Simulation summary

crystal & space group & case & theory & remark & result & observed \\
\hline
P1 Si1 & #164 & -2% biaxial strain in the (0001) plane & r2SCAN+D3(BJ) & - & volume per atom 19.9 Å3/atom & unstrained P1 Si1 (Cmc21): volume 20.64 Å³/atom (293 K, diffraction) \\
Ba3 Mg1 O1 & #221 & - & PBEsol & without LO-TO splitting & highest optical phonon frequency at Γ 139 cm^-1 & - \\
Al3 Cu2 Nb1 & #123 & - & TM & - & density of states within about 0.2 eV of the Fermi energy 0.373 states/eV per atom & - \\
Fe1 Hf1 Ru1 Sc1 & #216 & - & PBEsol & - & formation enthalpy -0.43 eV/atom & - \\
Mg1 Pb3 S5 Sn1 & #160 & on the lattice of Pb3CdSnS5 & HSE06 & - & computed electronic band gap 0.70 eV & - \\
Ga1 In1 N1 Sb1 & #160 & - & PBEsol & - & density of states within about 0.2 eV of the Fermi energy 0.374 states/eV per atom & - \\
O8 Pb1 Sr1 V2 & #147 & - & LDA+U & - & mean electronic dielectric constant ε_∞ 4.139; n_avg (long-wavelength limit, mean over directions) 2.034; birefringence Δn (n_e − n_o) -0.042 & - \\
Al1 As1 In3 P1 Sb2 & #8 & - & MACE-MPA-0 (machine-learned potential) & - & polycrystalline longitudinal sound velocity 4.024 km/s; v_t (polycrystal) 2.087 km/s; Debye temperature from elastic constants 223.4 K & - \\